| Formula | Space group | Functional | Longitudinal wave speed cL in a polycrystal [km/s] | Transverse sound velocity vt of the polycrystalline aggregate [km/s] | Debye temperature ΘD from the average sound velocity [K] | lab value |
|---|---|---|---|---|---|---|
| ordered Al0.125Ga0.875As0.5Sb0.5 | Pm | PET-MAD-S 1.6 (machine-learned potential) | 4.449 | 2.583 | 288.7 | - |
| fcc Pd | - | WC | 4.755 | 2.040 | 280.6 | longitudinal speed of sound = 4.68 km/s, transverse speed of sound = 1.9 km/s (fcc), Debye temperature = 275 K (from elastic constants, elastic constants extrapolated to 0 K) |
| cubic PbCsF3 | - | DFT-PBE | 3.265 | 1.671 | 194.7 | - |
| NbLi3Te3S | R3m | DFT-PBE | 2.311 | 1.323 | 135.3 | - |